Simulation summary

Calculations on Al2O3 (aluminum oxide) (space group R3m) ([0001] axis strained uniaxially by -2.4%) with PBEsol yield an atomic volume of 8.9 Å^3/atom. Measurements on unstrained Al2O3 (R-3c) find a volume of 8.50 Å³/atom (diffraction).

With RPBE, we obtain for C3Si (space group P-4m2) (-2% biaxial strain in the (001) plane) an atomic volume of 7.9 Å^3/atom.

With PBE+D3(BJ), we obtain for YTaBr2Cl6 (space group P1) ([001] axis strained uniaxially by +0.5%) an atomic volume of 29.4 Å^3/atom.

With CHGNet 0.3.0+D3(BJ) (machine-learned potential), we obtain for PbZnI4 (lead zinc iodide) (space group P3m1) (-2.4% biaxial strain parallel to (0001)) an atomic volume of 34.7 Å^3/atom.

With rigid-ion Morse (force field), we obtain for LiNbO3-type ZnGeO3 (space group R3c) an atomic volume of 9.4 Å^3/atom.

With PBE, we obtain for GeSi5 (space group P3m1) (-1% biaxial strain parallel to (0001)) an atomic volume of 20.7 Å^3/atom.

Calculations on ordered Ba0.5Ca0.5ZrO3 (space group P4/mmm) with rigid-ion Morse (force field) yield an atomic volume of 14.4 Å^3/atom.

Calculations on alpha-PbO2-type SnO2 (space group Pbcn) with PET-OMat-S (machine-learned potential) yield an atomic volume of 12.4 Å^3/atom. In the lab, SnO2 (P42/mnm) shows a volume of 11.91 Å³/atom (diffraction).

With PBE, we obtain for ordered Zr0.25Hf0.5Ti0.25S2 (space group C222) ([001] axis strained uniaxially by +2%) an atomic volume of 23.3 Å^3/atom.

With PET-OMat-S+D3(BJ) (machine-learned potential), we obtain for half-Heusler LuNiSb (space group F-43m) an atomic volume of 19.7 Å^3/atom. In the lab, it shows a volume of 20.04 Å³/atom (diffraction).

Calculations on Ge2N2O (space group Cmc2_1) with PET-OMat-S (machine-learned potential) yield an atomic volume of 14.3 Å^3/atom. Experiment gives it a volume of 13.68 Å³/atom (diffraction).

With PET-MAD-S 1.6 (machine-learned potential), we obtain for Ti3MoSi3Ge (space group Pm) an atomic volume of 15.2 Å^3/atom.